Calculated properties

| compound | symmetry | system | theory | remark | result | measured |
|---|---|---|---|---|---|---|
| InS | P63/mmc | sheet, 3 layers | HSE06@PBE | - | calculated smallest direct gap 1.963 eV | bulk InS (orthorhombic, Pnnm): smallest direct gap 2.58 eV (single crystal, 10 K, optical absorption) |
| rock-salt PbSe | Fm-3m | (110) surface, 17.4 Å film | DFT-PBEsol | - | electron affinity 3.99 eV | PbSe (Fm-3m): electron affinity 4.2 eV |
| (010) SnSi₂Ge₃ surface | No. 44 | 18.2 Å film, hydrogen-capped | DFT (r2SCAN) | - | distance between the film's outermost nuclei other than H 16.37 Å; shortest distance between two atoms other than H 2.384 Å | - |
| ordered Si₀.₅Ge₀.₅ | No. 8 | neutral vacant Si site (next to 2 Ge and 2 Si), 36-atom cell | DFT (r2SCAN) | doubtful | net spin moment of the cell 0.250 μB; largest spin moment on one atom 0.054 μB | - |
| V₃MoO₈ | No. 71 | - | PET-OMat-S (machine-learned potential) | doubtful: it relaxed to a cell whose proportions differ from the given one's by over 8% | shear modulus (Hill average) 109.0 GPa; Young's modulus (Hill average) 280.0 GPa; Poisson's ratio (Hill average) 0.284; longitudinal speed of sound in a polycrystal 8.606 km/s; transverse speed of sound in a polycrystal 4.726 km/s; elastic Debye temperature 712.2 K | - |
| YLuO₃ | No. 156 | - | DFT (r2SCAN) | - | calculated smallest direct gap 4.843 eV | - |
| HfSn3S8 | P-3m1 | - | DFT (LDA) | - | calculated band gap 0.49 eV | - |
| CoFe | Cmmm | (010) surface, 8.1 Å film | DFT-PBE | - | magnetic moment 2.28 μB per atom | - |
| Pd5Cu2 | C2/m | - | DFT-PBE | - | lattice constant a 11.76 Å; lattice constant b 2.761 Å; lattice constant c 6.703 Å; density 10.81 g/cm³; mean distance to the nearest neighbour 2.673 Å; β of the conventional cell 111.5 ° | - |
| (010) Hf₄CN₃ surface | No. 12 | 8.0 Å film | DFT (r2SCAN) | - | surface energy 3.23 J/m² | - |
| MoSiC2 | P63mc | neutral C interstitial, 32-atom cell | DFT-PBE | - | density of states within about 0.4 eV of the Fermi level 0.469 states/eV per atom | - |
| ScSnSbTe₄ | No. 22 | - | DFT-PBEsol | - | lattice constant a 8.539 Å; lattice constant b 8.558 Å; lattice constant c 11.99 Å; density 6.032 g/cm³; mean distance to the nearest neighbour 2.942 Å; mean distance from Sn to its 6 nearest neighbours 3.067 Å | - |
| Al2AsPO8 | I-4 | - | DFT-PBE | - | density 2.416 g/cm³; mean distance to the nearest neighbour 1.650 Å; lattice constant a 7.240 Å; lattice constant c 15.10 Å; mean distance from As to its 4 nearest neighbours 1.714 Å; mean distance from P to its 4 nearest neighbours 1.544 Å | - |
| (010) TaTiSi₂ surface | No. 26 | 5.0 Å film | DFT-PBE | doubtful: it includes the strain energy of another functional's geometry | surface energy 2.49 J/m² | - |
| ordered Hf₀.₂₅Ti₀.₇₅O₂ | No. 21 | neutral Xe interstitial, 36-atom cell, from the pure elements | DFT (r2SCAN) | - | formation energy 8.38 eV | - |
| (100) TiIrO₄ surface | No. 119 | 5.8 Å film | DFT-PBE | - | mean distance to the nearest neighbour 1.913 Å; distance between the film's outermost nuclei 4.525 Å; shortest distance between two atoms 1.775 Å | - |